Simulation summary

Formula  Space group  System  Functional  Remark  Volume [Å³ per atom]  experimental value
Zr₄GaPbC₂  P6̄m2, hexagonal  -  SevenNet-l3i5 (machine-learned potential)  -  18.0  -
InGaSe₃  R3m, rhombohedral  -  rev-vdW-DF2  -  23.5  -
Ru₂CoNiAl₄  P4/mmm, tetragonal  -  r2SCAN  -  12.5  -
BeSb₂  P2₁/c, monoclinic  at a pressure of 5 GPa  HSE06  -  24.1  -
LaZn₂  Imma, orthorhombic  -  AM05  -  21.2  volume 23.00 Å³/atom (diffraction)
In₄B₂P₃As₃  P3m1, trigonal  -  GAM  -  23.0  -
B2 TiRu  Pm-3m  -  PBEsol  -  14.1  volume 14.47 Å³/atom (diffraction)
C₁₈H₁₀Cl₂  P1̄, triclinic  -  r2SCAN+D3(BJ)-ATM  -  10.4  volume 10.80 Å³/atom (293 K, diffraction)
Ir₂NiCuAl₆  Amm2, orthorhombic  -  r2SCAN  -  13.5  -
Cd₂Al₂SiGeO₈F₂  C2, monoclinic  uniaxial strain ∥ [010]: -0.8%  r2SCAN  -  10.9  -
Cd₂SnGeBi₄  Ama2, orthorhombic  -  PBEsol  -  35.8  -
LaPtAuGa₂  P4/nmm, tetragonal  -  MS-PBEl  -  20.0  -
RuFe2ZnC  P4/mmm  at 15 GPa  r2SCAN  -  11.0  -
SnSi4  Imm2  -  PBEsol  -  22.5  -
Zr₅Mn₄Ru  P4/mmm, tetragonal  -  PBEsol  -  15.9  -
W₅Mn  Cmmm, orthorhombic  -  HSE06  doubtful  15.5  -